Simulation summary

We ran GGA-PBE on Ni$_{9}$Al$_{3}$C [P4/mmm, tetragonal] (+2.4% biaxial strain in the (001) plane, other dimensions held) and found that its strain energy is 15.39 meV/atom and its average in-plane stress (σ$_{xx}$ + σ$_{yy}$)/2 (tensile > 0) is 8.741 GPa.

Experimentally, ZrGeO4 (I41/a) has a volume of 10.41 Å³/atom (diffraction). We ran GGA-PBE on zirconium germanate (ZrGeO$_{4}$) [I$\bar{4}$m2, tetragonal] and found that its volume per atom is 12.8 Å^3/atom.

We ran optB88-vdW on CaBGeC [P4/nmm, tetragonal] (remark: doubtful) and found that its electronic DOS in a window of about ±0.2 eV centered on the Fermi energy is 0.406 states/eV per atom.

We ran GGA-PBE on ordered In$_{0.5}$Al$_{0.5}$N [P3m1, trigonal] and found that its mass per unit volume is 5.318 g/cm³, its nearest-neighbor distance averaged over all atoms is 1.967 Å, its lattice parameter a is 3.336 Å, its cell parameter along the c axis is 5.500 Å and its average distance from the N site to its 4 nearest neighbors is 2.054 Å.

When Al$_{3}$P$_{2}$As [I$\bar{4}$m2, tetragonal] is calculated with MACE-MPA-0+D3(BJ) (machine-learned potential), the modulus of rigidity (Hill average) is 41.27 GPa, the Hill Young's modulus E$_{H}$ is 108.8 GPa, the C11 is 164.4 GPa, the C12 is 49.33 GPa, the C13 is 83.61 GPa and the C33 is 132.8 GPa.

We ran LDA on Hf3NbO8 [I-42m] (remark: doubtful: the average over energy may be far from the value at the Fermi level itself, and can even change the other way) and found that its electronic DOS in a window of about ±0.4 eV centered on the Fermi energy is 0.336 states/eV per atom.

Experiment gives Zr2Ni (I4/mcm) at ambient pressure a volume of 18.47 Å³/atom (diffraction). We ran PET-OMAD-S (machine-learned potential) on Zr2Ni [I4/mcm] (at 4 GPa) and found that its volume per atom is 17.1 Å^3/atom.

We ran GGA-PBEsol on Au3CuIn4 [P2/m] and found that its calculated energy gap is 0.00 eV.

We ran r²SCAN on ZrTiO4 [Pmmm] (+2% uniaxial strain along [001]) and found that its harmonic average of the effective mass of holes over crystal directions is 2.494 m_e, its strain energy is 5.192 meV/atom and its uniaxial stress (tension positive) is 7.322 GPa.

When NaCu3Ru2S6 [C2/m] is calculated with GGA-PBE, the volume per atom is 20.0 Å^3/atom.

Experiment gives unstrained SrTiO3 (cubic perovskite, Pm-3m) a band gap of 3.2 eV. We ran GGA-PBEsol on strontium titanate (SrTiO$_{3}$) [Pm$\bar{3}$m, cubic] (on the lattice of SrMnO3) and found that its calculated energy gap is 1.95 eV.

When Li$_{8}$VO$_{6}$ [R$\bar{3}$, rhombohedral] (at 2.5 GPa) is calculated with r²SCAN, the net magnetization is 0.07 μ_B/atom.

When CoCuMo2 [P4/mmm] is calculated with GGA-PBEsol (remark: doubtful), the orientationally averaged unscreened plasma frequency is 6.339 eV and the basal-plane Drude plasma energy ħω_p is 7.132 eV.

We ran r²SCAN on NbWAl$_{6}$ [P4/mmm, tetragonal] (at 16 GPa) (remark: without LO-TO splitting) and found that its highest optical phonon frequency at Γ is 436 cm⁻¹.

We ran MACE-MPA-0 (machine-learned potential) on Na$_{2}$Pt [P6$_{3}$/mmc, hexagonal] (+1.5% biaxial strain in the (10-10) plane) and found that its volume per atom is 21.8 Å^3/atom.

When ordered PbS$_{0.25}$Se$_{0.25}$Te$_{0.5}$ [Pm, monoclinic] is calculated with PET-OMat-S (machine-learned potential) (remark: doubtful: it includes the strain energy of another functional's geometry), the enthalpy of formation is -0.46 eV per atom.